Computed values

Within PET-OMAD-S (machine-learned potential), AsSbSnZn (Cc) is found to have a bulk modulus of 50 GPa.
CoV15 (Cmmm) was studied in MACE-MPA-0 (machine-learned potential), where its bulk modulus equals 192 GPa. Experiment gives V0.9375Co0.0625 (alloy, Im-3m) a bulk modulus of 173 GPa (ultrasonic pulse-echo).